Calculated properties

In2O3 (Pbcn) / SevenNet-l3i5 (machine-learned potential) / formation enthalpy: -1.5 eV per atom; vs observed: In2O3 (Ia-3): formation enthalpy -1.919 eV/atom (298 K, Kubaschewski thermochemical tables)